According to DFT-PBEsol, V_{Ga}^0 (3-fold site) in Ga3 Mo1 [P4_2/mnm] (32-atom supercell) has a theoretical highest occupied to lowest unoccupied eigenvalue gap of 0.000 eV. At the hybrid DFT (HSE06) level, V_{K}^0 in Ge1 H3 K1 [Pmn2_1] (40-atom supercell) shows a theoretical largest eigenvalue gap in the neighborhood of the Fermi level of 3.002 eV and a theoretical highest occupied to lowest unoccupied eigenvalue gap of 0.000 eV. According to DFT (r2SCAN), a (100) film of CaVO3 (about 8 Å thick) has a magnetization M of 0.20 μB per atom. According to DFT-PBEsol, O_{i}^0 in Lu1 Na1 O8 Pd6 [Pm-3] (32-atom simulation cell, with respect to the elemental phases) has an energy of formation of 2.42 eV. According to DFT-PBEsol, a Co2 Fe1 Se4(0 0 1) slab [C2/m] (film thickness 5.3 Å) has a nearest-neighbor distance averaged over all atoms of 2.241 Å, a film thickness (nucleus to nucleus) of 4.382 Å and a closest atom–atom distance of 2.221 Å. According to AM05, an Al2 Co2 Ni3(1 0 0) slab [C2/m] (film thickness 3.7 Å) (remark: doubtful: it includes the strain energy of another functional's geometry) has a surface formation energy of 2.80 J m⁻². Experiment gives Yb3SnO (Pm-3m) a = 4.837 Å (diffraction). According to DFT (r2SCAN), antiperovskite Yb3SnO (remark: doubtful) has a unit cell dimension a of 4.758 Å. At the PET-OMat-S (machine-learned potential) level, Al2 Ni2 Zn1 [P-3m1] shows a C44 of 65.42 GPa, a VRH Poisson's ratio of 0.296, a longitudinal sound velocity v_l (polycrystalline) of 6.009 km s⁻¹, a v_t (polycrystal) of 3.232 km s⁻¹ and a Debye temperature derived from elastic moduli of 447.0 K. At the PET-OMAD-S (machine-learned potential) level, Hf1 Se6 Ti1 Zr1 [P312] (remark: doubtful: it includes the strain energy of another functional's geometry) shows a ΔH_f of -1.25 eV/atom. At the DFT (r2SCAN) level, a Ba1 Ge2 Pd1(10-10) slab [R-3m] (film thickness 12.4 Å) shows a surface formation energy of 0.83 J m⁻². According to DFT (r2SCAN), Hg_{B} (site 1 of 4) in Al1 B4 Ga3 N8 [P3m1] (25% Hg substitution) has a unit cell dimension a of 2.945 Å, a c of 20.51 Å, an avg. dopant–NN distance (4 neighbors) of 2.283 Å and a change in average atomic volume of 13.35 %. At the DFT-PBEsol level, Se substituting for Ta in 1T-TaS2 [P-3m1] (1 in 9) (remark: doubtful: it includes the strain energy of another functional's geometry) shows an energy of substitution of 4.23 eV.